[r2SCAN meta-GGA] Ag2 Au1 Rb1 S2 (C2/m), +1.6% biaxial strain in the (010) plane (remark: without LO-TO splitting): highest phonon wavenumber at q = 0 (without LO–TO splitting) = 346 1/cm
[MACE-MPA-0 (machine-learned potential)] Cd5SnS5Te (P3m1), on the lattice of Pb5SnS5Te (remark: without LO-TO splitting): highest phonon wavenumber at q = 0 (without LO–TO splitting) = 257 1/cm
[HSE06 hybrid DFT] Sc2CuIn (P4/mmm), at 1 GPa (remark: doubtful; without LO-TO splitting): highest phonon wavenumber at q = 0 (without LO–TO splitting) = 228 1/cm
[SevenNet-0 (machine-learned potential)] Ag1 Ti1 (Pm-3m) (remark: without LO-TO splitting): highest phonon wavenumber at q = 0 (without LO–TO splitting) = 161 1/cm
[DFT-LDA] SrOBr (C2/m), on the lattice of CaOBr (remark: without LO-TO splitting): highest phonon wavenumber at q = 0 (without LO–TO splitting) = 926 1/cm
[PET-OMat-S (machine-learned potential)] Sn1 Ti3 (Pm-3m), +1.6% biaxial strain in the (001) plane, other dimensions held (remark: without LO-TO splitting): highest phonon wavenumber at q = 0 (without LO–TO splitting) = 229 1/cm
[DFT-LDA] PtIn2 (Fm-3m), +1.2% biaxial strain in the (111) plane (remark: without LO-TO splitting): highest phonon wavenumber at q = 0 (without LO–TO splitting) = 150 1/cm
[HSE06 hybrid DFT] Nb1 Rh1 (P4/mmm) (remark: without LO-TO splitting): highest phonon wavenumber at q = 0 (without LO–TO splitting) = 224 1/cm
[HSE06 hybrid DFT] Al1 Nb1 O4 (I41md) (remark: without LO-TO splitting): highest phonon wavenumber at q = 0 (without LO–TO splitting) = 880 1/cm
[SevenNet-l3i5 (machine-learned potential)] As3 Ga4 In1 Sb2 (R3m) (remark: without LO-TO splitting): highest phonon wavenumber at q = 0 (without LO–TO splitting) = 227 1/cm
[DFT (PBEsol)] At3 Cs2 K1 (P-3m1), on the lattice of Rb2KAt3 (remark: without LO-TO splitting): highest phonon wavenumber at q = 0 (without LO–TO splitting) = 116 1/cm
[SevenNet-0 (machine-learned potential)] O1 Ti1 (P-62m) (remark: without LO-TO splitting): highest phonon wavenumber at q = 0 (without LO–TO splitting) = 381 1/cm
[PET-OMAD-S (machine-learned potential)] In3 Na3 S5 Se1 (P31m) (remark: without LO-TO splitting): highest phonon wavenumber at q = 0 (without LO–TO splitting) = 273 1/cm
[r2SCAN+D3(BJ)] Cl6 N1 O2 Pd1 (Cmmm), at 1.5 GPa (remark: without LO-TO splitting): highest phonon wavenumber at q = 0 (without LO–TO splitting) = 2392 1/cm
[HSE06 hybrid DFT] MgYZn2In (I-4m2) (remark: without LO-TO splitting): highest phonon wavenumber at q = 0 (without LO–TO splitting) = 255 1/cm
[DFT (PBEsol)] Al1 Cu1 Ni2 (P4/mmm) (remark: without LO-TO splitting): highest phonon wavenumber at q = 0 (without LO–TO splitting) = 331 1/cm
[SevenNet-0 (machine-learned potential)] D1a MoNi4 (remark: without LO-TO splitting): highest phonon wavenumber at q = 0 (without LO–TO splitting) = 247 1/cm
[HSE06 hybrid DFT] As2 Ca1 La1 Pd2 (P-3m1) (remark: without LO-TO splitting): highest phonon wavenumber at q = 0 (without LO–TO splitting) = 221 1/cm
[PET-MAD-S 1.6 (machine-learned potential)] Ga3 La1 Ru2 (P6/mmm) (remark: without LO-TO splitting): highest phonon wavenumber at q = 0 (without LO–TO splitting) = 243 1/cm
[SevenNet-0 (machine-learned potential)] Ba2SH2 (P-3m1) (remark: without LO-TO splitting): highest phonon wavenumber at q = 0 (without LO–TO splitting) = 743 1/cm
[SevenNet-0 (machine-learned potential)] SrRhGe3 (I4mm), at 10 GPa (remark: without LO-TO splitting): highest phonon wavenumber at q = 0 (without LO–TO splitting) = 253 1/cm
[DFT (PBEsol)] ZrTiSi (I4/mmm) (remark: without LO-TO splitting): highest phonon wavenumber at q = 0 (without LO–TO splitting) = 345 1/cm
[HSE06 hybrid DFT] LiCa4P3N6 (Im-3m), on the lattice of LiCa4B3N6 (remark: without LO-TO splitting): highest phonon wavenumber at q = 0 (without LO–TO splitting) = 1320 1/cm
[DFT (PBEsol)] Al2 Ga3 N4 P1 (Cm), +1% biaxial strain in the (010) plane (remark: without LO-TO splitting): highest phonon wavenumber at q = 0 (without LO–TO splitting) = 661 1/cm
[HSE06 hybrid DFT] 8H-SiC (P63mc) (remark: doubtful: a label or description may not fit the structure that was computed; without LO-TO splitting): highest phonon wavenumber at q = 0 (without LO–TO splitting) = 980 1/cm [measured: SiC (3-layer polytype, F-43m): highest zone-centre phonon = 795 cm⁻¹ (Raman)]
[optB88-vdW] Ga1 Pt2 Ti3 (P4/mmm) (remark: without LO-TO splitting): highest phonon wavenumber at q = 0 (without LO–TO splitting) = 291 1/cm
[PET-MAD-S 1.6 (machine-learned potential)] As6 Ga1 In5 (C222) (remark: without LO-TO splitting): highest phonon wavenumber at q = 0 (without LO–TO splitting) = 232 1/cm
[DFT (PBEsol)] Ga1 Sn1 Ti4 (C2/m) (remark: without LO-TO splitting): highest phonon wavenumber at q = 0 (without LO–TO splitting) = 293 1/cm
[DFT-LDA] C1 V2 (P-3m1), +1.8% shear strain between [0001] and [1-100] (remark: without LO-TO splitting): highest phonon wavenumber at q = 0 (without LO–TO splitting) = 717 1/cm
[r2SCAN meta-GGA] Al3 As1 In1 Sb3 (Cm), +3% biaxial strain in the (001) plane (remark: without LO-TO splitting): highest phonon wavenumber at q = 0 (without LO–TO splitting) = 321 1/cm
[DFT (PBEsol)] Bi1 Lu2 O6 Sb1 (R3), +1% biaxial strain in the (0001) plane, other dimensions held (remark: without LO-TO splitting): highest phonon wavenumber at q = 0 (without LO–TO splitting) = 643 1/cm
[DFT (PBEsol)] Ag2 Cu1 Mg1 (I4/mmm) (remark: without LO-TO splitting): highest phonon wavenumber at q = 0 (without LO–TO splitting) = 271 1/cm